Computed values

[r2SCAN+rVV10 shifted to the HSE06 gap] C17H11N5O2 (P-1): theoretical onset above band gap = 0.05 eV, onset of direct absorption at 10 per μm = 2.45 eV, direct absorption at 589 nm = 0.00 per μm, efficiency of an ideal solar cell 0.5 μm thick by direct absorption = 15.2 %
[DFT-r2SCAN] Mg3Au2In (Pmc21): states at the Fermi level per eV per atom of its element (Au 5d) = 0.045, states at the Fermi level per eV per atom of its element (In 5s) = 0.12, states at the Fermi level per eV per atom of its element (In 5p) = 0.43
[DFT-r2SCAN] SrRh6Si4 (P-6m2): shear modulus = 92.8 GPa, Young's modulus = 241 GPa, Poisson ratio = 0.30, density = 8.39 g/cm³, hydrostatic bulk modulus = 199 GPa, universal anisotropy index = 0.17
[r2SCAN+rVV10] B₄P₂Br₄ (P2₁/c, No. 14): volume = 24.3 Å³ per atom
[r2SCAN+rVV10] MnCl₆F₂ (C2/m, No. 12): site moments (Mn) = 3.18 μB, site moments (F) = 0.05 μB
[DFT-r2SCAN] NiAlIO₆ (P4₂nm, No. 102): largest spin moment within a sphere = 1.64 μB, best other order less best altermagnet = -17 meV per magnetic atom
[DFT-r2SCAN] TiPdCuGa intermetallic (F4̄3m, No. 216): reflectance (450 nm) = 43 %, reflectance (550 nm) = 41 %, reflectance (633 nm) = 44 %, reflectance (650 nm) = 46 %
[DFT-r2SCAN] PtAu₁₅ intermetallic (P6̄m2, No. 187): mean Bader basin volume (Pt) = 17.6 Å³, mean Bader basin volume (Au) = 17.4 Å³
[r2SCAN+U] Sr₂NiTeO₆ (Fm3̄m, No. 225): largest spin moment within a sphere = 1.70 μB
[r2SCAN+U] MnGeF₆ (Fm3̄m, No. 225): mean spins with what they induce (Mn) = 5 μB
[r2SCAN+rVV10] rubidium cadmium phosphide RbCdP (P6₃/mmc, No. 194): hole mass (in the ab plane) = 0.28 m_e, hole mass (along c) = 5.7 m_e
[DFT-r2SCAN] La3RhC4 (C2/m): nearest neighbours (C–C) = 1.32 Å, nearest neighbours (Rh–C) = 1.98 Å, nearest neighbours (La–C) = 2.59 Å
[DFT-r2SCAN] GdFeSb3 (Pbcm), 121Sb Mössbauer spectrum: mean isomer shift against InSb = -0.42 mm/s
[DFT-r2SCAN] InHfS2 (R3m): colour CIELAB (L*) = 53, colour CIELAB (a*) = 33, colour CIELAB (b*) = -23, colour CIELAB (C*) = 40
[r2SCAN+rVV10] SrBiF6 (R-3m): mean Bader charge (Sr) = 1.78 e, mean Bader charge (Bi) = 2.54 e, mean Bader charge (F) = -0.72 e
[r2SCAN+rVV10 shifted to the HSE06 gap] potassium lanthanum plutonium sulfide K₃La₂PuS₆ (C2/m, No. 12): refractive index at 589 nm (nearly perpendicular to the ab plane) = 2.02, refractive index at 589 nm (at 3° from a) = 2.17, refractive index at 589 nm (along b) = 2.18
[r2SCAN+U] zinc iron tantalum oxide Zn₂FeTa₂O₈ (C2/c, No. 15): mean Bader basin volume (Zn) = 9.4 Å³, mean Bader basin volume (Fe) = 9.6 Å³, mean Bader basin volume (Ta) = 9.3 Å³, mean Bader basin volume (O) = 12.6 Å³
[DFT-r2SCAN] Sc₂WNi₉ intermetallic (P4/mmm, No. 123): plasma frequency = 1.92 eV, rms Fermi velocity = 2.25 ×10⁵ m/s, resistivity times mean free path = 43.6 ×10⁻¹⁶ Ω m², lowest plasma frequency = 1.09 eV, highest plasma frequency = 2.22 eV, resistivity times mean free path along best axis = 31.4 ×10⁻¹⁶ Ω m²
[r2SCAN+rVV10] zinc manganese indium selenide ZnMnIn₄Se₈ (P4̄, No. 81): electron density of states mass = 0.17 m_e, effective density of conduction states at 300 K = 1.8e+18 per cm³, distance to the next conduction band of its spin = 0.76 eV, hole mass = 1.5 m_e, hole density of states mass = 2.1 m_e, effective density of valence states at 300 K = 7.6e+19 per cm³
[r2SCAN+rVV10] lanthanum manganese telluride La₆MnTe₂ (P6̄2m, No. 189): theoretical band gap = 0.00 eV
[r2SCAN+U] sodium iron oxide Na₇Fe₃O₈ (P1̄, No. 2): elastic constant (C44) = 24.4 GPa, elastic constant (C55) = 27.6 GPa, elastic constant (C66) = 32.2 GPa, elastic constant (C14) = 2.8 GPa, elastic constant (C15) = 2.1 GPa, elastic constant (C16) = 6.5 GPa
[r2SCAN shifted to the HSE06 gap] sodium platinum neptunium oxide NaPtNpO₆ (P3̄1c, No. 163): theoretical onset above band gap = 0.29 eV, onset of direct absorption at 10 per μm = 3.05 eV, direct absorption at 589 nm = 0.00 per μm, efficiency of an ideal solar cell 0.5 μm thick by direct absorption = 12.7 %
[DFT-r2SCAN] Y₃Ru₂ intermetallic (P6₃/m, No. 176): mean Bader basin volume (Y) = 17.9 Å³, mean Bader basin volume (Ru) = 32.5 Å³
[r2SCAN+rVV10] C₁₂H₂₂N₂O₂S₂ (P1̄, No. 2): volume = 8.4 Å³ per atom [lab value: volume 8.96 Å³/atom (173 K, diffraction)]